PBE0 gives matlockite-type BaClF an isotropic shear modulus of 19.5 GPa, an isotropic Young's modulus of 50.8 GPa, an isotropic Poisson's ratio of 0.305, an elastic constant C11 of 72.5 GPa, an elastic constant C12 of 23.2 GPa and an elastic constant C13 of 34.4 GPa. In the lab, it shows a C11 of 71.9 GPa (sound velocities), a C12 of 28.2 GPa (sound velocities) and a C13 of 31.9 GPa (sound velocities). r2SCAN predicts that zinc-blende ZnS (space group F-43m) has an isotropic shear modulus of 36.2 GPa, an isotropic Young's modulus of 94.3 GPa, an isotropic Poisson's ratio of 0.301, an elastic constant C11 of 108 GPa, an elastic constant C12 of 64.4 GPa and an elastic constant C13 of 64.4 GPa. When it is measured, the shear modulus is 31.5 GPa (sphalerite, 298 K, isotropic average), the Young's modulus is 74.5 GPa (Cleartran), the Poisson's ratio is 0.28 (Cleartran grade), the C11 is 103.2 GPa (zincblende, 293 K, resonance method) and the C12 is 64.6 GPa (sphalerite, single crystal, 298 K). PBE gives lakargiite (ZrCaO$_{3}$) an isotropic shear modulus of 86.9 GPa, an isotropic Young's modulus of 218 GPa, an isotropic Poisson's ratio of 0.257, an elastic constant C11 of 285 GPa, an elastic constant C12 of 83.5 GPa and an elastic constant C13 of 106 GPa. When it is measured, the Young's modulus is 180 GPa (ceramic). LDA predicts that bismuthinite (Bi$_{2}$S$_{3}$) (space group Pnma, orthorhombic) has an isotropic shear modulus of 24.2 GPa, an isotropic Young's modulus of 61.8 GPa, an isotropic Poisson's ratio of 0.278, an elastic constant C11 of 63.5 GPa, an elastic constant C12 of 31.2 GPa and an elastic constant C13 of 27.0 GPa. As measured, it has a Young's modulus of 41.5 GPa.